Computed values

* MgLa2N2 (space group I4/mmm): r2SCAN average volume per atom 20 Å^3/atom
* Hf1 Se3 Te1 Zr1 (space group C2/m): r²SCAN+D3(BJ) average volume per atom 27 Å^3/atom
* As5 Bi3 Te6 (space group Pm): SCAN+rVV10 average volume per atom 28 Å^3/atom
* C3 Fe3 Hf2 Ru6 Ti1 (space group C2/m): PBEsol average volume per atom 12 Å^3/atom
* Au1 Pt2 Ru1 (space group R-3m): PBEsol average volume per atom 15 Å^3/atom
* Cd1 Cs1 Li1 Te2 (space group I-4m2): HSE06 average volume per atom 35 Å^3/atom
* Ag1 Al1 Cu2 Ni1 (space group Pm): r2SCAN average volume per atom 13 Å^3/atom
* Cs1 Ga1 H4 (space group Pnma): r2SCAN average volume per atom 19 Å^3/atom
* H2 Hf2 I2 Se1 Te1 (space group Pm): rVV10 average volume per atom 22 Å^3/atom
* Zn2ZrF8 (space group C2/m): PET-MAD-S 1.6 (machine-learned potential) average volume per atom 13 Å^3/atom
* Al3 Mg1 Ru2 (space group P4/mmm): r²SCAN+D3(BJ)-ATM+SOC average volume per atom 15 Å^3/atom
* Bi2 Ca1 Mg1 (space group P4/nmm): optPBE-vdW average volume per atom 30 Å^3/atom
* NiC4N2H8O4 (space group C2/m): rVV10 average volume per atom 8 Å^3/atom [expt.: volume = 8.53 Å³/atom (293 K, diffraction)]
* Pt2 Sn3 Y2 (space group P-1): PBEsol average volume per atom 22 Å^3/atom
* As1 Fr8 Hg2 P3 (space group Pm): PBEsol (remark: doubtful: it relaxed to a cell whose proportions differ from the given one's by over 8%) average volume per atom 45 Å^3/atom
* Al4 Co5 Ta1 (space group P4/mmm): PBEsol average volume per atom 12 Å^3/atom
* Bi2 La4 Sb2 Sc1 Zr3 (space group C2): r2SCAN average volume per atom 29 Å^3/atom
* Ga2SiSe (space group I-42d): PET-OMat-S (machine-learned potential) average volume per atom 24 Å^3/atom
* La2PdCuGe2 (space group P-6m2): r2SCAN average volume per atom 23 Å^3/atom
* BaZrF6 (space group Cmme): MACE-MPA-0+D3(BJ) (machine-learned potential) average volume per atom 16 Å^3/atom [expt.: volume = 15.02 Å³/atom (293 K, diffraction)]
* BaMgAu2Ga (space group I-4m2): PET-MAD-S 1.6 (machine-learned potential) (remark: doubtful: it relaxed to a cell whose proportions differ from the given one's by over 8%) average volume per atom 24 Å^3/atom
* Cd2 Hg2 S1 Se3 (space group Amm2): HSE06 average volume per atom 28 Å^3/atom
* Mn1 Sn2 Te4 (space group C2/m): MACE-MPA-0 (machine-learned potential) average volume per atom 31 Å^3/atom
* L12 CrCo3: PBEsol (remark: doubtful) average volume per atom 10 Å^3/atom
* Al1 Ga1 In1 N3 (space group Pmm2): PET-OMat-S (machine-learned potential) average volume per atom 13 Å^3/atom
* Al1 As2 B4 Sb3 (space group Imm2): BEEF-vdW average volume per atom 19 Å^3/atom
* Ga2B2As3Sb (space group P1): PBEsol average volume per atom 19 Å^3/atom
* N4 Nb3 Zr1 (space group P-6m2): SevenNet-0 (machine-learned potential) average volume per atom 11 Å^3/atom
* Na5 O4 P1 Te1 (space group P4/nmm): MACE-MPA-0+D3(BJ) (machine-learned potential) average volume per atom 18 Å^3/atom
* Ga1 In3 S2 Se2 (space group Cm): LDA (remark: doubtful: it relaxed to a cell whose proportions differ from the given one's by over 8%) average volume per atom 23 Å^3/atom
* PtCu5 (space group P4/mmm): optPBE-vdW average volume per atom 13 Å^3/atom
* Al6 Cu1 Ni3 Pt6 (space group I4mm): r2SCAN average volume per atom 14 Å^3/atom